Calculated properties

- LaPdCu4 in #160, under an applied pressure of 6 GPa: PBEsol ΔV/V0 -4.622 %
- Ge4SSe2Te in #6: GW (G₀W₀@PBE) calculated E_gap 0.9 eV
- Au3Zn2 in #166: r2SCAN (remark: doubtful: it includes the strain energy of another functional's geometry) formation energy -0.1 eV atom⁻¹
- CuAl2 in I4/mmm: MACE-MPA-0 (machine-learned potential) lowest zone-centre optic mode frequency (negative when imaginary) 139.4 cm-1
- Ca2InTaO6 in #87: MACE-MPA-0 (machine-learned potential) formation energy -2.8 eV atom⁻¹
- hexagonal magnesium diboride, +1.5% strain applied along the [1-100] axis: PBE average Poisson strain -0.185 %
- ReO3-type tungsten trioxide, -1.2% strain applied along the [111] axis: GW (G₀W₀@PBEsol) calculated E_gap 1.2 eV; vs experiment: unstrained WO3 (P21/c): band gap = 2.7 eV (indirect)
- silica (SiO2) in #198: SevenNet-l3i5+D3(BJ) (machine-learned potential) volume 15 Å³ per atom; vs experiment: volume = 15.29 Å³/atom (diffraction)